Computed values

Crystal  Space group  Case  Functional  E_vac − E_VBM [eV]  experiment
KGdO2  R-3m  (10-14) surface  r²SCAN  3.7  -
TlScS2  R-3m  (0001) surface  r²SCAN  4.3  -
As2S9  R32  (0001) surface  r²SCAN  6.3  -
triclinic Li7AlNb2O10  P-1  (001) slab  r²SCAN  6.2  -
YAl3C3  Pnma  (011) surface  r2SCAN+rVV10  4.0  -
Na3SeF  P4/mbm  (110) surface  r²SCAN  3.2  -
monoclinic Pd2(SeO3)(TeO3)  Pm  (010) slab  r2SCAN+rVV10  5.7  -
zinc-blende GaSb  F-43m  (110) surface  r2SCAN+rVV10  4.7  ionisation energy = 4.91 eV ((110) face)